Calculated properties

| formula | space group | case | functional | remark | result | measured |
|---|---|---|---|---|---|---|
| Cd3 Se4 Sn1 | I-42m, no. 121 | - | PBEsol | - | static k value 13.2 | - |
| B2 N1 P1 | P-4m2, no. 115 | - | PBEsol | doubtful: the gap is so narrow that the bands may be inverted | electron effective mass m* 0.23 m_e | - |
| RbGaH4 | F-43m | +0.5% biaxial strain in the (111) plane | PBEsol | - | E_strained − E_unstrained 0.049 meV atom⁻¹; average of the two in-plane principal stresses (tension taken as positive) 0.091 GPa | - |
| ordered Mg0.5Hg0.25Zn0.25S | P3m1, no. 156 | at 1 gigapascals | OFR2 | - | atomic volume 21.9 Å³ per atom | - |
| Nb3 Ta1 V1 | Cm, no. 8 | - | PET-MAD-S 1.6 (machine-learned potential) | - | bulk elastic modulus 129 GPa | - |
| Ga1 La1 Zn1 | Imm2, no. 44 | - | r²SCAN | - | density ρ 6.743 g/cm^3; nearest-neighbor distance averaged over all atoms 2.787 Å; unit cell dimension a 4.627 Å; b lattice parameter 7.683 Å; length of lattice vector c 7.592 Å; mean first-shell distance at the La site 3.368 Å | - |
| Au1 Ca2 | Cmce, no. 64 | uniaxial ε_[100] = +1%, ε_⊥ = 0 | HISS | without LO-TO splitting | highest Γ-point phonon frequency 173 cm⁻¹ | - |
| CaHfCu2 | P4/mmm | - | AM05 | - | enthalpy of formation -0.03 eV/atom | - |
| C5 Ta2 W3 | P-6m2, no. 187 | - | SevenNet-0 (machine-learned potential) | - | bulk elastic modulus 335 GPa | - |
| F6 Lu1 Rh1 | R-3, no. 148 | - | HSE06 | - | calculated energy band gap 4.54 eV | - |
| hexagonal-diamond Ge | - | initial structure: lonsdaleite | GFN1-xTB (tight binding) | - | atomic volume 24.3 Å³ per atom | Ge (Fd-3m): volume 22.63 Å³/atom (diffraction) |
| C54 TiGe2 | Fddd, no. 70 | (100) biaxial strain, ε = +2% | r²SCAN | - | longest Ti–X distance (X = first-shell neighbor) 2.926 Å; (100) out-of-plane strain -0.945 % | - |
| Au1 Pd1 Zn1 | I4mm, no. 107 | (001) biaxial strain, ε = +0.75% | PBEsol | - | lowest Γ-point phonon frequency excluding acoustic modes (imaginary reported as negative) 99.32 cm⁻¹ | - |
| Ni1 V1 | Pm-3m, no. 221 | - | r²SCAN | - | density ρ 7.357 g/cm^3; nearest-neighbor distance averaged over all atoms 2.524 Å; unit cell dimension a 2.914 Å; ⟨d⟩ from the Ni site to its 8 NNs 2.524 Å | - |
| Zr3C2Si | P63/mmc | - | r2SCAN+SOC | - | atomic volume 15.2 Å³ per atom | - |
| Ba1 Na2 P2 | I4/mmm, no. 139 | - | MN15 | - | calculated energy band gap 1.93 eV | - |
| In3AlAsP3 | Pmm2 | - | MACE-MPA-0 (machine-learned potential) | without LO-TO splitting | highest Γ-point phonon frequency 388 cm⁻¹ | - |
| Ni1 O1 | R-3m, no. 166 | - | DD-PBE0 | - | maximum local spin moment 1.423 Bohr magnetons | ordered moment 1.8 μB (NaCl type, rhombohedrally distorted, for Ni) |
| F6 Mn1 Ti1 | Fm-3m, no. 225 | uniaxial strain ∥ [111]: +1% | DD-RSH-CAM | - | calculated energy band gap 8.43 eV | - |
| Ba1 Pd1 Y3 | Pm-3m, no. 221 | - | TPSS | - | atomic volume 35.0 Å³ per atom | - |
| P1 Pt1 Sr1 | P-6m2, no. 187 | - | rMS-RPBEl | - | D(E) averaged from about 0.2 eV below to about 0.2 eV above E_F 0.401 states/eV per atom; average Fermi velocity 6.880 10⁵ m/s | - |
| Ag1 Ba1 Cd2 Si1 | I4mm, no. 107 | - | r2SCAN+SOC | - | D(E) averaged from about 0.2 eV below to about 0.2 eV above E_F 0.348 states/eV per atom | - |
| LaRuC2 | Cmcm | - | SCAN | - | D(E) averaged from about 0.2 eV below to about 0.2 eV above E_F 0.548 states/eV per atom | - |
| Ca2 S1 Se2 Sr1 | Immm, no. 71 | (001) biaxial strain, ε = -2.4% | r²SCAN | - | unit cell dimension a 4.118 Å; b lattice parameter 5.829 Å; length of lattice vector c 12.87 Å; density ρ 3.846 g/cm^3; nearest-neighbor distance averaged over all atoms 2.918 Å; shortest bond length from S to its first coordination sphere 2.915 Å | - |